First-principles data

We ran r2SCAN on orthorhombic MgHfTi [Cmcm] and found that its free-carrier plasma energy without interband screening is 2.77 eV, its lowest principal unscreened plasma frequency is 2.55 eV, its lowest plasmon energy is 14.19 eV, its localized surface plasmon resonance quality factor −ε$_{1}$/ε$_{2}$ at 633 nm is 0.14, its solar absorptivity of the opaque material is 39 % and its visible light transmission (VLT) through a 10 nm film is 17 %.

We ran r2SCAN+rVV10 on orthorhombic In$_{2}$SnAs$_{3}$ [Imm2] and found that its free-carrier plasma energy without interband screening is 3.63 eV, its lowest principal unscreened plasma frequency is 1.37 eV, its lowest plasmon energy is 1.54 eV, its interband absorption onset energy is 0.53 eV, its width of the transparency window above the plasmon is 0.00 eV and its solar absorptivity of the opaque material is 61 %.

We ran r2SCAN on tetragonal V$_{2}$FeRu [P4/mmm] and found that its free-carrier plasma energy without interband screening is 4.46 eV, its lowest principal unscreened plasma frequency is 4.26 eV, its lowest plasmon energy is 12.68 eV, its solar absorptivity of the opaque material is 39 %, its visible light transmission (VLT) through a 10 nm film is 14 % and its width of the hyperbolic region is 0.00 eV.

We ran r2SCAN on SrPd4P2 [P42/mnm] and found that its free-carrier plasma energy without interband screening is 3.60 eV, its lowest principal unscreened plasma frequency is 3.04 eV, its lowest plasmon energy is 16.00 eV, its localized surface plasmon resonance quality factor −ε$_{1}$/ε$_{2}$ at 633 nm is 0.45, its solar absorptivity of the opaque material is 42 % and its visible light transmission (VLT) through a 10 nm film is 36 %.

When rhombohedral ordered Pt$_{2}$Sn$_{0.5}$Si$_{0.5}$ [R$\bar{3}$m] is calculated with r2SCAN, the free-carrier plasma energy without interband screening is 6.18 eV, the lowest principal unscreened plasma frequency is 5.85 eV, the lowest plasmon energy is 19.34 eV, the localized surface plasmon resonance quality factor −ε$_{1}$/ε$_{2}$ at 633 nm is 0.42, the solar absorptivity of the opaque material is 36 % and the visible light transmission (VLT) through a 10 nm film is 23 %.

We ran r2SCAN+rVV10 on orthorhombic Ba$_{3}$RhZn [Pmmn] and found that its free-carrier plasma energy without interband screening is 2.08 eV, its lowest principal unscreened plasma frequency is 1.71 eV, its lowest plasmon energy is 6.53 eV, its solar absorptivity of the opaque material is 47 %, its visible light transmission (VLT) through a 10 nm film is 29 % and its width of the hyperbolic region is 0.00 eV.

We ran r2SCAN on Y2Ni3AgSn4 [P-4m2] and found that its free-carrier plasma energy without interband screening is 4.80 eV, its lowest principal unscreened plasma frequency is 4.39 eV, its lowest plasmon energy is 14.24 eV, its solar absorptivity of the opaque material is 44 %, its visible light transmission (VLT) through a 10 nm film is 32 % and its width of the hyperbolic region is 0.00 eV.

When Sr2HfPd3Sb4 [P-4m2] is calculated with r2SCAN, the free-carrier plasma energy without interband screening is 3.43 eV, the lowest principal unscreened plasma frequency is 0.90 eV, the lowest plasmon energy is 13.48 eV, the solar absorptivity of the opaque material is 53 %, the visible light transmission (VLT) through a 10 nm film is 38 % and the width of the hyperbolic region is 0.79 eV.

When Hf3IrZn2 [P-3m1] is calculated with r2SCAN, the free-carrier plasma energy without interband screening is 3.23 eV, the lowest principal unscreened plasma frequency is 2.91 eV, the lowest plasmon energy is 17.50 eV, the localized surface plasmon resonance quality factor −ε$_{1}$/ε$_{2}$ at 633 nm is 0.03, the solar absorptivity of the opaque material is 43 % and the visible light transmission (VLT) through a 10 nm film is 24 %.

As measured, Nb3Ge (Pm-3n) has a plasma energy of 4 eV (film, far-infrared transmission). We ran r2SCAN on tetragonal niobium-germanium [I$\bar{4}$] and found that its free-carrier plasma energy without interband screening is 1.56 eV, its lowest principal unscreened plasma frequency is 1.31 eV, its lowest plasmon energy is 20.01 eV, its solar absorptivity of the opaque material is 40 %, its visible light transmission (VLT) through a 10 nm film is 19 % and its width of the hyperbolic region is 0.00 eV.

When Hf5ZrZn4 [P4/mmm] is calculated with r2SCAN, the free-carrier plasma energy without interband screening is 2.74 eV, the lowest principal unscreened plasma frequency is 1.17 eV, the lowest plasmon energy is 16.22 eV, the solar absorptivity of the opaque material is 43 %, the visible light transmission (VLT) through a 10 nm film is 19 % and the width of the hyperbolic region is 0.00 eV.

When Fe3Ge2 [P-6m2] is calculated with r2SCAN, the free-carrier plasma energy without interband screening is 4.51 eV, the lowest principal unscreened plasma frequency is 3.65 eV, the lowest plasmon energy is 18.86 eV, the localized surface plasmon resonance quality factor −ε$_{1}$/ε$_{2}$ at 633 nm is 0.04, the solar absorptivity of the opaque material is 43 % and the visible light transmission (VLT) through a 10 nm film is 24 %.

When orthorhombic Ta$_{13}$Mo$_{3}$ [Amm2] is calculated with r2SCAN, the free-carrier plasma energy without interband screening is 6.96 eV, the lowest principal unscreened plasma frequency is 6.85 eV, the lowest plasmon energy is 22.70 eV, the localized surface plasmon resonance quality factor −ε$_{1}$/ε$_{2}$ at 633 nm is 0.04, the solar absorptivity of the opaque material is 34 % and the visible light transmission (VLT) through a 10 nm film is 27 %.

When tetragonal CaRh$_{4}$Ge$_{2}$ [P4$_{2}$/mnm] is calculated with r2SCAN, the free-carrier plasma energy without interband screening is 3.42 eV, the lowest principal unscreened plasma frequency is 2.78 eV, the lowest plasmon energy is 14.77 eV, the solar absorptivity of the opaque material is 39 %, the visible light transmission (VLT) through a 10 nm film is 16 % and the width of the hyperbolic region is 0.00 eV.

When Nb3Rh2Ir3 [Pmmm] is calculated with r2SCAN, the free-carrier plasma energy without interband screening is 5.00 eV, the lowest principal unscreened plasma frequency is 4.23 eV, the solar absorptivity of the opaque material is 37 %, the visible light transmission (VLT) through a 10 nm film is 11 %, the width of the hyperbolic region is 0.00 eV and the absorptive part ε$_{2}$ of the interband dielectric function averaged from 800 to 2500 nm is 44.

When tetragonal Y$_{4}$SnGeTe$_{2}$ [I$\bar{4}$m2] is calculated with r2SCAN+rVV10, the free-carrier plasma energy without interband screening is 1.72 eV, the lowest principal unscreened plasma frequency is 1.64 eV, the lowest plasmon energy is 15.07 eV, the solar absorptivity of the opaque material is 59 %, the visible light transmission (VLT) through a 10 nm film is 38 % and the width of the hyperbolic region is 0.00 eV.